rhombohedral Sc₂AsSe [R3̄m, #166], (112̄0)-oriented surface, 3.8 Å film by HISS => work function 3.19 eV
monoclinic Sn₃Ga₂Sr₃ [P2₁/m, #11], Zn-for-Sn substitution (9-fold site), 1 in 12 by MACE-MPA-0+D3(BJ) (machine-learned potential) => substitution energy 0.92 eV
hexagonal AuCuO₂ [P6₃/mmc, #194], (101̄0)-oriented surface, 5.2 Å film by HSE06 hybrid DFT => calculated energy band gap 0.00 eV
tetragonal Zn₂RuSc₂ [I4/mmm, #139], (110)-oriented surface, 9.1 Å film by BEEF-vdW => work function 4.15 eV
rhombohedral GaAg₂AuLa₄ [R3̄m, #166] by DFT (PBEsol) => B0 62 GPa
Y3ZnGa3Ge2 [P-62m] by DFT (PBEsol) => average volume per atom 19.4 Å^3/atom
orthorhombic CaCs₂ICl₃ [Immm, #71] by WC (remark: doubtful: the cell and its end members may not have kept one structure) => E_mix (ref. Cs₂CaI₄ and Cs₂CaCl₄, both I4/mmm) 62.83 meV/atom
hexagonal GaNiTi₄N₂ [P6̄m2, #187], In-for-Ga substitution, 1 in 4 by DFT (PBEsol) => substitution energy 0.71 eV
tetragonal Zn₂Y₂Ca [P4/mbm, #127], (100)-oriented surface, 12.3 Å film by HSE06 hybrid DFT (remark: doubtful: it includes the strain energy of another functional's geometry) => surface energy σ 0.98 J/m2
BaCoTaO5 [C2/c] by vdW-DF-C09 (remark: doubtful: it includes the strain energy of another functional's geometry) => heat of formation -2.55 eV atom⁻¹
trigonal Al₅GaP₄As₂ [P3m1, #156], neutral vacancy on the P sublattice (site 4 of 4), 36-atom cell by r2SCAN meta-GGA (remark: doubtful) => net spin magnetization integrated over the cell 1 Bohr magnetons
V3Mo4 [I4/mmm], (100) surface, 4.6 Å film by r2SCAN+SOC (remark: doubtful: it includes the strain energy of another functional's geometry) => surface energy σ 3.38 J/m2
orthorhombic Ga₃Zn₆Au₃SrBa₂ [Fmm2, #42] by HSE06 hybrid DFT (remark: doubtful: it includes the strain energy of another functional's geometry) => E_mix (ref. BaAuZn₂Ga and SrAuZn₂Ga, both I4mm) 0.421 meV/atom
tetragonal CoFeBaP₂ [I4̄m2, #119], neutral vacancy on the Fe sublattice, 25-atom cell, from the pure elements by r2SCAN meta-GGA => ΔEf 1.19 eV
hexagonal GaZnMg [P6̄m2, #187], (112̄0)-oriented surface, 8.7 Å film by r2SCAN meta-GGA => ⟨dNN⟩ 2.668 angstrom, distance between the top and bottom atomic planes of the slab 6.888 angstrom, smallest interatomic separation 2.527 angstrom
orthorhombic RuLa₃ [Pnma, #62], Co-for-Ru substitution, 1 in 8 by r2SCAN meta-GGA => substitution energy 0.89 eV
Mg6MnFeO8 [P4/mmm], S substituting for O (next to 6 Mg), 1 in 16 by DFT (PBEsol) => density of states within about 0.4 eV of the Fermi energy 0.217 states/eV per atom, spin polarization around the Fermi energy 93.22 %, net spin magnetization integrated over the cell 2 Bohr magnetons, highest spin moment of any atom 4.145 Bohr magnetons
orthorhombic Cu₅PtSc₆ [Cmmm, #65] by r2SCAN meta-GGA => heat of formation -0.48 eV atom⁻¹
cubic uranium dodecaboride [Fm3̄m, #225], (001)-oriented surface, 7.4 Å film by HSE06 hybrid DFT => calculated energy band gap 0.00 eV [measured: bulk UB12 (Fm-3m): band gap 0 eV (a metal, no gap)]
trigonal SnV₂O₆ [P3̄1m, #162], (112̄0)-oriented surface, 9.7 Å film by HSE06 hybrid DFT => highest spin moment of any atom 0.811 Bohr magnetons
monoclinic Sn₂GeS₂Se₄ [C2/m, #12], vanadium-for-Sn substitution, 1 in 6 by HSE06+D3(BJ) (remark: doubtful: it includes the strain energy of another functional's geometry) => substitution energy -0.08 eV
orthorhombic NbTi₃Ge₈ [C222, #21], neutral Ge-on-Ti antisite (site 1 of 2), 24-atom cell, from the pure elements by DFT (PBEsol) => ΔEf 3.92 eV
cubic GaNiFeMn [F4̄3m, #216], (110)-oriented surface, 6.0 Å film by HSE06 hybrid DFT => calculated energy band gap 0.00 eV
hexagonal Sn₃Sc₅ [P6₃/mcm, #193], Ge-for-Sn substitution, 8.33% Ge by r2SCAN meta-GGA => a-axis lattice constant 8.385 angstrom, c 6.081 angstrom, ⟨d⟩ from the doped site to its 11 NNs 3.085 angstrom, relative change in mean atomic volume -1.152 %
trigonal Nb₂Ta₄C₃ [P31m, #157], neutral vacancy on the Ta sublattice (site 1 of 2), 27-atom cell by HSE06 hybrid DFT => density of states within about 0.4 eV of the Fermi energy 0.337 states/eV per atom
monoclinic RuSrP₂O₈ [C2/m, #12], As-for-P substitution, 1 in 6 by optPBE-vdW => calculated largest spacing between adjacent energy levels near the Fermi level 1.127 eV, calculated E_gap (HOMO-LUMO) 0.000 eV
hexagonal Ga₂Au₃Pd₃ [P6̄2m, #189] by PET-MAD-S 1.6 (machine-learned potential) => B0 132 GPa
rhombohedral Zn₃Cd₂S₃Se₂ [R3m, #160] by SG4 => calculated largest spacing between adjacent energy levels near the Fermi level 0.653 eV, calculated E_gap (HOMO-LUMO) 0.653 eV
tetragonal Al₄NiPtIr₂ [P4mm, #99], Co-for-Ir substitution (8-fold site), 1 in 8 by r2SCAN meta-GGA => density of states within about 0.4 eV of the Fermi energy 0.294 states/eV per atom
MnFe2Ni2 [R-3m], (0001) surface, 4.0 Å film by r2SCAN+rVV10 => work function 3.67 eV
trigonal Zn₃Y₂Mg [P3̄m1, #164], La-for-Y substitution (site 3 of 3), 1 in 12 by r2SCAN+D3(BJ)-ATM => density of states within about 0.4 eV of the Fermi energy 0.472 states/eV per atom
orthorhombic IrPTe [Pca2₁, #29] by SCAN+rVV10 (remark: doubtful: it includes the strain energy of another functional's geometry) => heat of formation -0.61 eV atom⁻¹